At the r²SCAN+rVV10 level, C2H10BN (P2_1/c) (remark: doubtful) shows a harmonic mean of the directional hole effective masses of 2.731 m0.
According to r²SCAN+rVV10, SrCaSnGeSe4 (P-1) (remark: doubtful) has a harmonic mean of the directional hole effective masses of 0.556 m0.
According to PBEsol, CsKNa2Cd4P4 (I4mm) (remark: doubtful: the gap is so narrow that the bands may be inverted) has a harmonic mean of the directional hole effective masses of 0.506 m0.
According to rev-vdW-DF2, CO2 (P4_2/mnm) (at 4 GPa) (remark: doubtful) has a harmonic mean of the directional hole effective masses of 2.140 m0.
According to PBEsol, Al7Sb5As2 (R3m) (+1% biaxial strain in the (0001) plane) has a harmonic mean of the directional hole effective masses of 0.208 m0, an E(ε) − E(0) of 1.986 meV/atom and an average in-plane normal stress (+ tensile, − compressive) of 1.176 GPa.
At the HSE06+D3(BJ) level, C32H26P2O4 (P-1) (remark: doubtful) shows a harmonic mean of the directional hole effective masses of 9.011 m0.
At the vdW-DF-C09 level, IFCl2 (P-1) shows a harmonic mean of the directional hole effective masses of 2.482 m0, a Hill shear modulus of 9.33 GPa, a Young's modulus (Voigt–Reuss–Hill average) of 23.94 GPa and an isotropic Poisson ratio (VRH) of 0.283.
At the SCAN level, Mg2PN3 (Cmc21) (+2.4% biaxial strain in the (100) plane) shows a harmonic mean of the directional hole effective masses of 1.198 m0.
At the r2SCAN level, FrCsMnF5 (Pmmm) (on the lattice of FrRbMnF5) (remark: doubtful) shows a harmonic mean of the directional hole effective masses of 2.659 m0.
According to r²SCAN+D3(BJ), monoclinic AlNbO4 (C2/m) (-0.75% uniaxial strain along [010]) has a harmonic mean of the directional hole effective masses of 2.885 m0, an E(ε) − E(0) of 0.603 meV/atom and a σ_uniaxial (tensile > 0) of -2.211 GPa.
According to revTPSS, Mg2GeO4 (Cmc2_1) (on the lattice of Mg2SiO4) (remark: doubtful) has a harmonic mean of the directional hole effective masses of 1.280 m0.
At the r2SCAN level, CdZn6Se7 (R3m) (+0.75% biaxial strain in the (0001) plane) shows a harmonic mean of the directional hole effective masses of 0.437 m0, an E(ε) − E(0) of 0.999 meV/atom and an average in-plane normal stress (+ tensile, − compressive) of 0.898 GPa.
At the PBEsol level, Pb3SnTi2O9 (P4/mmm) (at 1.5 GPa) (remark: doubtful) shows a harmonic mean of the directional hole effective masses of 0.461 m0.
According to LAK, Bi2O2Se (I4/mmm) (+1.5% shear strain between [001] and [100]) (remark: doubtful) has a harmonic mean of the directional hole effective masses of 0.569 m0. In experiments on unstrained Bi2O2Se (I4/mmm), the hole mass is 0.3 m_e (single crystal, transverse, ARPES).
According to r2SCAN, MgHgZn2Te2Se2 (P1) has a harmonic mean of the directional hole effective masses of 0.282 m0.
According to rev-vdW-DF2, In2AlGaSe6 (R3m) (+1.5% uniaxial strain along [11-20]) has a harmonic mean of the directional hole effective masses of 0.676 m0, an E(ε) − E(0) of 1.214 meV/atom and a σ_uniaxial (tensile > 0) of 1.020 GPa.